First-principles data

At the DFT-LDA level, h-boron nitride shows a computed smallest direct gap of 3.411 eV. In experiments on BN (hexagonal (layered), P63/mmc), the smallest direct gap is 6.42 eV (film, 300 K, photocurrent excitation spectroscopy).

According to HSE06@PBE, monoclinic Ge2SSe (No. 11) has a computed band gap Eg of 1.51 eV. In the lab, Ge2SSe (alloy, Pnma) shows a band gap of 1.38 eV (polarised absorption and photoreflectance).